First-principles data

Formula & Symmetry & System & experimental value & Theory & Mean atomic volume [Å^3/atom] \\
\hline
EuIrGe & Pnma & - & - & PBE+U & 20.5 \\
HfWO5 & I4mm & P = 4 GPa & - & PET-OMAD-S (machine-learned potential) & 18.6 \\
TaNbS5 & Amm2 & at 1.5 GPa & - & PET-OMat-S (machine-learned potential) & 24.3 \\
Cs2Se3 & Cmc2_1 & - & volume 37.86 Å³/atom (diffraction) & DFT (LDA) & 33.1 \\
Y2HfGeO7 & Cm & - & - & MACE-MPA-0 (machine-learned potential) & 15.5 \\
MnFeCo3Ni3 & P4mm & ε_biax = +2.25% in the (001) plane & - & DFT-PBEsol & 10.8 \\
Zr2WVO8 & Cmmm & ε_biax = -0.5% in the (001) plane & - & DFT-PBEsol & 11.8 \\
SrMgCl4 & P4/mmm & - & - & PET-MAD-S 1.6 (machine-learned potential) & 24.7 \\
Y3Pd4 & R-3 & P = 1 GPa & - & DFT-r2SCAN & 20.4 \\
MoPdGe & P4/nmm & - & - & DFT-r2SCAN & 15.9 \\
Ge2N2O & Cmc21 & -2.4% biaxial strain in the (100) plane & unstrained Ge2N2O (Cmc21): volume 13.68 Å³/atom (diffraction) & MACE-MPA-0 (machine-learned potential) & 13.7 \\
VN & P63/mmc & - & VN (Fm-3m): volume 8.77 Å³/atom (diffraction) & DFT-PBEsol & 8.4 \\
KLaSnNbO6 & F-43m & P = 2.5 GPa & - & optB88-vdW & 13.4 \\
ZrTiSiGe & Pm & -0.75% biaxial strain in the (001) plane & - & DFT-PBEsol & 16.4 \\
Na2Bi2Se3S & Imm2 & - & - & DFT (LDA) & 24.4 \\
InAl2N3 & P63mc & - & - & DFT-PBE & 12.4 \\
L12 TiZn3 & Pm-3m & - & volume 15.20 Å³/atom (diffraction) & PET-OMAD-S (machine-learned potential) & 14.3 \\
SrMgMnF6 & P-31c & - & - & PBE+U & 15.0 \\
Hf3Mn2Cu9P7 & Amm2 & - & - & DFT-PBE & 13.9 \\
TiTaRuCo & P4mm & - & - & DFT-PBE & 14.7 \\
GdAuIn & P-62m & - & volume 22.68 Å³/atom (diffraction) & CHGNet 0.3.0 (machine-learned potential) & 23.9 \\
ordered Mg0.375Cd0.625 & P3m1 & - & - & DFT-PBEsol & 21.1 \\
Pb2CGe & R3m & - & - & DFT-PBEsol & 21.1 \\
In2GaSb3 & I-4m2 & - & - & DFT-r2SCAN & 33.1 \\